Computed values

niobium dioxyfluoride (NbO2F) in R-3m
functional: DFT-r2SCAN
density: 3.35 g/cm³
energy above competing phases: 144 meV/atom
cohesive energy: 6.20 eV/atom
expt.: NbO2F (cubic, Pm-3m): density 4 g/cm³ (298 K)

calcium manganese germanide (CaMnGe) in P4/nmm
functional: DFT-r2SCAN
largest atomic moment: 3.91 μB
magnetisation: 0.00 T
lead of parallel spins over the best other order: -322 meV per magnetic atom
expt.: ordered moment 3.8 μB (powder, for Mn, neutron diffraction)

indium antimonide (InSb) in R-3m
functional: r2SCAN with spin-orbit coupling
inversion energy by r2SCAN (negative if inverted): -0.14 eV

TaPd2Se4 in Pnnm
functional: r2SCAN+rVV10
density: 7.84 g/cm³
energy above competing phases: 40 meV/atom
cohesive energy: 4.63 eV/atom
states at Fermi level: 0.11 per eV per atom

CdAlGeAs3 in Cc
functional: r2SCAN+rVV10
density: 5.01 g/cm³
energy above competing phases: 18 meV/atom
cohesive energy: 3.33 eV/atom

Co-Ni-Al compound Co7Ni2Al in P2/m
functional: DFT-r2SCAN
bulk modulus: 195 GPa

calcium magnesium oxide (CaMgO2) in P4/mmm
functional: DFT-r2SCAN
volume: 12 Å³ per atom

CrNbRuSe6 in Pc
functional: r2SCAN+rVV10
volume: 21 Å³ per atom